Computed values

LDA predicts that SrCaWMoO8 (I-4) has a hole effective mass (harmonic mean over directions) of 2.386 m_0. SevenNet-l3i5 (machine-learned potential) gives ordered Cd0.8Hg0.2S (I-4m2) a cell volume per atom of 26 Å³/atom. PBEsol gives CaTi2Au3 (P4/mmm) a B_0 of 108 GPa. MACE-MPA-0 (machine-learned potential) predicts that SmLa2O4Br (P4/mmm) has a lowest optical phonon frequency at Γ (imaginary shown as negative) of 23.10 cm⁻¹. HISS+SOC predicts that CuAsSe (P-3m1) has a near-Fermi-level density of states (DOS, window half-width ≈ 0.2 eV) of 0.212 states/eV per atom. EAM (force field) gives PtNi5 (P4/mmm) (on the lattice of CoNi5) (remark: without LO-TO splitting) a highest Γ-point phonon frequency of 329 cm⁻¹. PBEsol gives Sc3Ni2Cd (P4/mmm) an enthalpy of formation of -0.4 eV atom⁻¹. r2SCAN+D3(BJ) gives Sn3PtS4Se2Te2 (Cm) an average distance from Pt to its 6 nearest neighbors of 2.537 Å and an average distance from Sn to its 6 nearest neighbors of 2.687 Å. HSE06 gives MnBi2O6 (P-31m) (remark: not the ground state; doubtful) a computed bandgap of 0.5 eV. RPA@r2SCAN gives RuS2 (P42/mnm) an enthalpy of formation of -0.4 eV atom⁻¹. In experiments on RuS2 (Pa-3), the formation enthalpy is -206 kJ/mol. HSE06 gives chalcopyrite MgSiN2 a computed lowest direct band-gap energy E_dir of 4.962 eV. Measurements on MgSiN2 (Pna21) find a smallest direct gap of 6.35 eV (film, optical transmittance). LDA predicts that Co3NiMn4 (Im-3m) has a cell volume per atom of 11 Å³/atom. r2SCAN gives LaYPdGa (Amm2) an enthalpy of formation of -0.8 eV atom⁻¹. r2SCAN predicts that Ba2BeN2 (I4/mmm) (+1.5% uniaxial strain along [100], other dimensions held) (remark: doubtful) has an orientationally averaged electronic relative permittivity ε_r,∞ of 5.726 and a static refractive index n(0) averaged over directions of 2.393. r2SCAN predicts that LiO (P42/mnm) (at 6 GPa) (remark: doubtful: two programs disagree under PBEsol) has a c lattice constant of 3.497 Å. PBEsol predicts that InGaAlN3 (P3m1) has a second-order elastic constant C33 of 363.8 GPa, a second-order elastic constant C44 of 67.12 GPa, a Poisson's ratio (Hill) of 0.291, a theoretical Vickers hardness (H_v, empirical model) of 12.36 GPa, a polycrystalline longitudinal sound velocity of 7.005 km/s and a polycrystalline shear wave velocity of 3.802 km/s. r2SCAN+D4 gives InGa3Al2N6 (P3m1) a hole effective mass (harmonic mean over directions) of 0.683 m_0. HSE06 gives rock-salt CdS (+2% biaxial strain in the (001) plane, other dimensions held) a computed lowest direct band-gap energy E_dir of 2.265 eV. In the lab, unstrained CdS (P63mc) shows a band gap of 2.5 eV. mBEEF gives Ba4O3 (P-43m) (+2.4% biaxial strain in the (111) plane) a cell volume per atom of 32 Å³/atom. PBEsol+D3(BJ) predicts that K4Na2AsP (P-6m2) (remark: doubtful: it includes the strain energy of another functional's geometry) has an enthalpy of formation of -0.4 eV atom⁻¹. rVV10 predicts that BI3 (P6_3/m) (at 4 GPa) has a lowest optical phonon frequency at Γ (imaginary shown as negative) of 45.90 cm⁻¹. PET-MAD-S 1.6+D3(BJ) (machine-learned potential) predicts that FrKCl2 (R-3m) has a cell volume per atom of 37 Å³/atom. r2SCAN gives LiSr2O6I (R-3) an ε_s of 15. MACE-MPA-0+D3(BJ) (machine-learned potential) predicts that Mg2PbSeS2 (C2/m) has a polycrystalline shear wave velocity of 2.638 km/s and a Debye temperature Θ_D from the average sound velocity of 316.9 K.